Compound & Space group & Functional & Result & experiment \\
\hline
Cr3 Sn4 Ti8 V1 & P-43m & r²SCAN & E_hull (compound itself excluded from the hull) 20 meV per atom; D(EF) 0.41 per eV per atom & - \\
As1 Hf1 La1 O6 & Pbcn & r²SCAN+rVV10 & net spin moment 0.00 μB/atom & - \\
Al1 N1 Zn1 & P3 & r²SCAN & net spin moment 0.00 μB/atom & - \\
In3 S4 Sb1 & Pnma & r²SCAN+rVV10 & calculated band gap 1.12 eV & - \\
Cu2 O4 Ta1 & P-1 & r²SCAN & net spin moment 0.07 μB/atom & - \\
C1 O3 Sr1 & Cmcm & r²SCAN & r2SCAN-calculated ε_inf 2.26 & - \\
Al2 B1 Co2 Mn1 & P63/mmc & r²SCAN & calculated band gap 0.00 eV & - \\
SrRu2Si & P21/m & r²SCAN & formation energy -0.42 eV atom⁻¹ & - \\
CrNi2Ga2 & P4/nmm & r²SCAN & formation energy -0.28 eV atom⁻¹ & - \\
Al1 Ge1 Na1 & Pnma & HSEsol & average volume per atom 19.8 A^3/atom & Al1 Ge1 Na1 (P4/nmm): volume = 21.46 Å³/atom (diffraction) \\
Br4 Cu1 In1 Xe1 & C2/c & r²SCAN+rVV10 & density ρ 4.55 g/cm^3; E_hull (compound itself excluded from the hull) 41 meV per atom; cohesive energy Ec 2.48 eV atom⁻¹ & - \\
H4 O4 Pt1 Th3(001) & P4/mmm & r²SCAN & WF 4.04 eV & - \\